| Compound | Space group | System | Functional | Remark | Result | experimental value |
|---|---|---|---|---|---|---|
| NaLa2RuO6 | #14 | Mg dopant on a Na site, 1 of 4 replaced | HSE | not the ground state; doubtful | calculated maximum gap around the Fermi energy 1.422 eV | - |
| rhombohedral LaAlO3 | R-3c | K substituting for La, 1 in 8 | mBEEF | - | calculated maximum gap around the Fermi energy 4.607 eV; calculated HOMO-LUMO gap 0.000 eV | undoped LaAlO3 (R-3c): band gap = 5.6 eV (single crystal, optical measurement) |
| NbVI6 | #162 | neutral H in an interstitial position, 24-atom simulation cell | PBE0 | doubtful | calculated maximum gap around the Fermi energy 1.706 eV; calculated HOMO-LUMO gap 1.706 eV | - |
| Na3Sn2F6Cl | #167 | Bi dopant on a Sn site, 1 of 4 replaced | HSE | doubtful: the run may have ended in a false, metastable or unconverged electronic or spin state | calculated maximum gap around the Fermi energy 1.617 eV; total spin magnetic moment of the cell 0.000 μ_B; highest spin magnetic moment among all atomic sites 0.000 μ_B | undoped Na3Sn2F6Cl (R-3c): band gap = 3.88 eV (UV-vis-NIR diffuse reflectance) |
| H2CuSeO5 | #2 | neutral H vacancy defect (site 2 of 2), 36-atom simulation cell | HSE | doubtful | calculated maximum gap around the Fermi energy 1.716 eV | - |
| InGa4Al2As7 | #160 | neutral Ga vacancy defect (site 3 of 4), 42-atom simulation cell | r²SCAN | doubtful | calculated maximum gap around the Fermi energy 0.383 eV | - |
| Mg3Pb4S3Se4 | #160 | - | GGA-PBEsol | doubtful: it relaxed to a cell whose proportions differ from the given one's by over 8% | calculated maximum gap around the Fermi energy 0.250 eV; calculated HOMO-LUMO gap 0.250 eV | - |
| K2CdAsH | #11 | neutral O in an interstitial position, 30-atom simulation cell | LMBJ | - | calculated maximum gap around the Fermi energy 2.082 eV; calculated HOMO-LUMO gap 2.082 eV | - |
| Ag2AlBO4 | I-4 | - | DD-RSH-CAM | - | calculated maximum gap around the Fermi energy 3.944 eV; calculated HOMO-LUMO gap 3.944 eV | - |
| K2InBiBr6 | #146 | Ti dopant on a Bi site, 1 of 4 replaced | PBE0-1/3 | - | calculated maximum gap around the Fermi energy 3.818 eV; calculated HOMO-LUMO gap 3.818 eV; total spin magnetic moment of the cell 1 μ_B; highest spin magnetic moment among all atomic sites 0.923 μ_B | - |
| potassium tetrabromoplatinate(II) | #123 | Se dopant on a Br site, 1 of 16 replaced | BLYP | doubtful | calculated maximum gap around the Fermi energy 1.082 eV | - |
| Mg3Cd4S6Se | #8 | Cl dopant on a S site (site 2 of 6), 1 of 12 replaced | HSE | - | calculated maximum gap around the Fermi energy 2.261 eV; calculated HOMO-LUMO gap 0.000 eV | - |